r2SCAN0 predicts that MgHgSi₂P₄ (I4̄, tetragonal) has a calculated band-gap energy of 2.97 eV.
HSE06+D3(BJ) predicts that BiBr3 (R-3) has a calculated band-gap energy of 3.50 eV.
DFT-HSE06 gives a (112̄0) slab of Sc₂AsSe (R3̄m, rhombohedral) (d_slab = 7.6 Å) a calculated band-gap energy of 0.00 eV.
PBEsol+DMFT gives MnGa₃ (Fmmm, orthorhombic) a calculated band-gap energy of 0.00 eV.
DFT-r2SCAN predicts that Y₈CoAgAu (Cm, monoclinic) has a calculated band-gap energy of 0.00 eV.
DFT-r2SCAN predicts that a (010) slab of GaAlSSe₂ (Cc, monoclinic) (d_slab = 17.2 Å) has a calculated band-gap energy of 2.46 eV.
DFT-HSE06 gives Y2SnC (P63/mmc) a calculated band-gap energy of 0.00 eV.
DFT-PBEsol predicts that a (101̄0) surface slab of Pd₄Cu₃Ga₂ (thickness t ≈ 7 Å (ordered-cell indices), Ag substitution at the outermost Cu sites) has a calculated band-gap energy of 0.00 eV.
DFT (LDA) gives NbAu4 (R-3m) a calculated band-gap energy of 0.00 eV.
DFT-HSE06 gives Ba₃TaTi₂O₉ (P3̄m1, trigonal) a calculated band-gap energy of 0.00 eV.
DFT (LDA) gives YAgAl (P6̄m2, hexagonal) a calculated band-gap energy of 0.00 eV.
HSEsol predicts that a (110) slab of Sc₄Ni₅Zn (P4/mmm, tetragonal) (d_slab = 8.8 Å) has a calculated band-gap energy of 0.00 eV.
BEEF-vdW gives a (100) slab of CaYIr₂Ga (Imm2, orthorhombic) (d_slab = 10.1 Å) a calculated band-gap energy of 0.00 eV.
r2SCAN+SOC gives CaPtAl₃ (Fmm2, orthorhombic) a calculated band-gap energy of 0.00 eV.
DFT-r2SCAN predicts that a (001) surface slab of SrCo₄Ge₆ (thickness t ≈ 8 Å (ordered-cell indices), Sn substitution at the outermost Ge sites) has a calculated band-gap energy of 0.00 eV.
DFT-HSE06 gives Ca₂Pd₃ (P4/mbm, tetragonal) a calculated band-gap energy of 0.00 eV.
MN15 gives CdHg₄S₂Se₃ (I4̄m2, tetragonal) a calculated band-gap energy of 1.08 eV.
HSEsol predicts that Hf₄InC₂Sb (P6̄m2, hexagonal) has a calculated band-gap energy of 0.00 eV.
AM05 predicts that Nb₅Mo (Cmmm, orthorhombic) has a calculated band-gap energy of 0.00 eV.
DFT (LDA) gives Zr₈Ir₃Rh₃Co₂ (Cm, monoclinic) a calculated band-gap energy of 0.00 eV.
DFT-HSE06 predicts that CoOsF₆ (R3̄, rhombohedral) has a calculated band-gap energy of 1.93 eV.
DFT-PBEsol predicts that the (001) surface of NaSO2 (P2/c) (11.5 Å film) has a calculated band-gap energy of 0.00 eV.
DFT-HSE06 gives La₂AgAuGa₄ (Amm2, orthorhombic) a calculated band-gap energy of 0.00 eV.
In the lab, bulk BeGeN2 (Pmc21) shows a band gap of 4.9 eV (powder, diffuse reflectance). DFT-HSE06 gives the (110) surface of BeGeN2 (I-42d) (8.9 Å film) a calculated band-gap energy of 3.41 eV.